First-principles data

With vdW-DF2, we obtain for BiScZr (I4/mmm) a volume of 26.3 Å³ per atom.

Calculations on orthorhombic perovskite O3ScY (+0.5% [100] uniaxial strain) with SevenNet-0+D3(BJ) (machine-learned potential) yield a volume of 12.3 Å³ per atom.

With PBEsol, we obtain for Br4InNa2Tl (Imma) a volume of 30.5 Å³ per atom.

Calculations on Ru3PtNiAl5 (P4mm) with HSE06 yield a volume of 13.1 Å³ per atom.

Calculations on IrMn (P4/mmm) (under biaxial strain of +1% in the (001) plane) with PET-OMat-S (machine-learned potential) yield a volume of 13.5 Å³ per atom. Measurements on unstrained IrMn (P4/mmm) find a volume of 13.53 Å³/atom (diffraction).

Calculations on I3Ru (P63/mcm) with rev-vdW-DF2 yield a volume of 31.9 Å³ per atom.

Calculations on CoCr3 (Pm-3n) (+1.6% [001] uniaxial strain) with LDA (remark: doubtful) yield a volume of 10.7 Å³ per atom.

With PET-OMat-S+D3(BJ) (machine-learned potential), we obtain for Nb2Os3Sn2 (R3m) a volume of 17.7 Å³ per atom.

Calculations on CoRu3 (Pmm2) with MACE-MPA-0 (machine-learned potential) yield a volume of 13.2 Å³ per atom.

Calculations on ordered Cd0.8Zn0.2S (R3m) (under biaxial strain of +2.4% in the (0001) plane) with PET-MAD-S 1.6 (machine-learned potential) yield a volume of 24.8 Å³ per atom.

With PBEsol, we obtain for Mg2N4SiTi (Pmn21) (under biaxial strain of +1.5% in the (001) plane) a volume of 11.6 Å³ per atom.

Calculations on PtS7Sn3Te (R3m) (+3% [0001] uniaxial strain) with r2SCAN yield a volume of 24.8 Å³ per atom.

Calculations on K3Na2AuO2Te (P-4m2) with r2SCAN+D3(BJ)-ATM yield a volume of 26.3 Å³ per atom.

Calculations on ordered ZnGeSb1.5P0.5 (C2) with r2SCAN yield a volume of 26.1 Å³ per atom.

With PBEsol, we obtain for In5B2P5As2 (Imm2) a volume of 21.5 Å³ per atom.

Calculations on Co3GeY3 (Cmcm) with PBEsol yield a volume of 17.9 Å³ per atom.

With PET-MAD-S 1.6+D3(BJ) (machine-learned potential), we obtain for C6FI2N3O6 (C2) (+2% uniaxial strain along [001]) a volume of 16.3 Å³ per atom.

Calculations on LuMg3N3O3Sc2 (C2/m) with r2SCAN yield a volume of 11.0 Å³ per atom.

With rev-vdW-DF2, we obtain for MoS6Se2Sn3 (Pm) a volume of 23.0 Å³ per atom.

With MACE-MPA-0 (machine-learned potential), we obtain for CoPtSi2Sr2 (P-4m2) (under biaxial strain of +0.8% in the (001) plane) (remark: doubtful: it relaxed to a cell whose proportions differ from the given one's by over 8%) a volume of 23.5 Å³ per atom.

With PBEsol, we obtain for Sc5TiZn6 (Immm) a volume of 17.4 Å³ per atom.

Calculations on ordered MgSn0.5Si0.5N2 (Ama2) with PBEsol yield a volume of 12.2 Å³ per atom.

Calculations on Au2Hf (I4/mmm) (at p = 6 GPa) with PBEsol yield a volume of 17.3 Å³ per atom.

With r2SCAN, we obtain for TaV2Si6 (C222) (+3% biaxial strain in the (001) plane) a volume of 13.9 Å³ per atom.